First-principles data

zinc-blende magnesium selenide, +1.2% biaxial strain in the (111) plane | PBEsol on HSE06 bands+SOC | electron mobility averaged over all directions at 300 K 312.5 cm² V⁻¹ s⁻¹ | average electron mobility in the strained plane at 300 K 316.4 cm² V⁻¹ s⁻¹ | cross-plane electron mobility (normal to the strained plane, 300 K) 304.7 cm² V⁻¹ s⁻¹ | μ_p at 300 K (isotropic average) 21.13 cm² V⁻¹ s⁻¹ | μ_h (strain-plane average, 300 K) 11.80 cm² V⁻¹ s⁻¹ | hole drift mobility perpendicular to the plane of strain (T = 300 K) 39.79 cm² V⁻¹ s⁻¹
Zn2SeTe (P-4m2), +1.5% uniaxial strain along [001] | PBEsol on HSE06 bands+SOC (remark: doubtful) | electron mobility averaged over all directions at 300 K 796.8 cm² V⁻¹ s⁻¹ | μ_e along the stress axis at 300 K 840.3 cm² V⁻¹ s⁻¹ | average μ_e perpendicular to the stress direction at T = 300 K 775.0 cm² V⁻¹ s⁻¹ | μ_p at 300 K (isotropic average) 158.1 cm² V⁻¹ s⁻¹ | longitudinal hole mobility μ_h (along the stress, T = 300 K) 102.4 cm² V⁻¹ s⁻¹ | mean hole mobility transverse to the applied stress at 300 K 185.9 cm² V⁻¹ s⁻¹
AlN (P42/mnm) | PBEsol on HSE06 bands+SOC | electron mobility averaged over all directions at 300 K 1080 cm² V⁻¹ s⁻¹ | electron mobility in the ab plane at 300 K 1070 cm² V⁻¹ s⁻¹ | c-axis component of the electron mobility tensor at 300 K 1099 cm² V⁻¹ s⁻¹ | μ_p at 300 K (isotropic average) 69.67 cm² V⁻¹ s⁻¹ | in-plane (ab) hole mobility at 300 K 87.14 cm² V⁻¹ s⁻¹ | hole mobility μ_h along [001] at 300 K 34.74 cm² V⁻¹ s⁻¹ [lab value: AlN (P63mc): electron mobility = 426 cm²/(V s), hole mobility = 14 cm²/(V s) (298 K); AlN (wurtzite, P63mc): hole mobility = 14 cm²/(V s) (highest value)]
ordered MgS0.5Se0.5 (P-4m2), -1.2% uniaxial strain along [001] | PBEsol on HSE06 bands+SOC | electron mobility averaged over all directions at 300 K 237.8 cm² V⁻¹ s⁻¹ | μ_e along the stress axis at 300 K 243.3 cm² V⁻¹ s⁻¹ | average μ_e perpendicular to the stress direction at T = 300 K 235.1 cm² V⁻¹ s⁻¹ | μ_p at 300 K (isotropic average) 13.41 cm² V⁻¹ s⁻¹ | longitudinal hole mobility μ_h (along the stress, T = 300 K) 9.467 cm² V⁻¹ s⁻¹ | mean hole mobility transverse to the applied stress at 300 K 15.38 cm² V⁻¹ s⁻¹
zinc germanium phosphide (ZnGeP2) (P-4m2) | PBEsol on HSE06 bands+SOC (remark: doubtful) | electron mobility averaged over all directions at 300 K 1525 cm² V⁻¹ s⁻¹ | electron mobility in the ab plane at 300 K 1485 cm² V⁻¹ s⁻¹ | c-axis component of the electron mobility tensor at 300 K 1604 cm² V⁻¹ s⁻¹ | average electron mobility in the strained plane at 300 K 1485 cm² V⁻¹ s⁻¹ | cross-plane electron mobility (normal to the strained plane, 300 K) 1604 cm² V⁻¹ s⁻¹ | μ_p at 300 K (isotropic average) 354.7 cm² V⁻¹ s⁻¹ [lab value: ZnGeP2 (I-42d): hole mobility = 20 cm²/(V s) (295 K)]
GaAl3N4 (R-3m), -3% biaxial strain in the (0001) plane | PBEsol on HSE06 bands+SOC | electron mobility averaged over all directions at 300 K 466.0 cm² V⁻¹ s⁻¹ | average electron mobility in the strained plane at 300 K 430.1 cm² V⁻¹ s⁻¹ | cross-plane electron mobility (normal to the strained plane, 300 K) 537.8 cm² V⁻¹ s⁻¹ [lab value: Al0.75Ga0.25N (alloy, P63mc): electron mobility = 26 cm²/(V s) (film, 5.6e+18 carriers per cm³, n-type, Si-doped)]
CN (Pnnm) | PBEsol on HSE06 bands+SOC | electron mobility averaged over all directions at 300 K 61.90 cm² V⁻¹ s⁻¹ | average electron mobility in the strained plane at 300 K 42.00 cm² V⁻¹ s⁻¹ | cross-plane electron mobility (normal to the strained plane, 300 K) 101.7 cm² V⁻¹ s⁻¹ | μ_p at 300 K (isotropic average) 740.8 cm² V⁻¹ s⁻¹ | μ_h (strain-plane average, 300 K) 509.6 cm² V⁻¹ s⁻¹ | hole drift mobility perpendicular to the plane of strain (T = 300 K) 1203 cm² V⁻¹ s⁻¹
AlAs (P42/mnm) | PBEsol on HSE06 bands+SOC | electron mobility averaged over all directions at 300 K 642.6 cm² V⁻¹ s⁻¹ | electron mobility in the ab plane at 300 K 692.5 cm² V⁻¹ s⁻¹ | c-axis component of the electron mobility tensor at 300 K 543.0 cm² V⁻¹ s⁻¹ | μ_p at 300 K (isotropic average) 168.7 cm² V⁻¹ s⁻¹ | in-plane (ab) hole mobility at 300 K 205.5 cm² V⁻¹ s⁻¹ | hole mobility μ_h along [001] at 300 K 95.03 cm² V⁻¹ s⁻¹ [lab value: AlAs (F-43m): electron mobility = 280 cm²/(V s) (300 K, weak doping limit), hole mobility = 200 cm²/(V s) (291 K); AlAs (cubic, F-43m): electron mobility = 180 cm²/(V s) (300 K); AlAs (zincblende, F-43m): electron mobility = 294 cm²/(V s) (300 K, drift mobility), hole mobility = 0.02 m²/(V s) (298 K), hole mobility = 105 cm²/(V s)]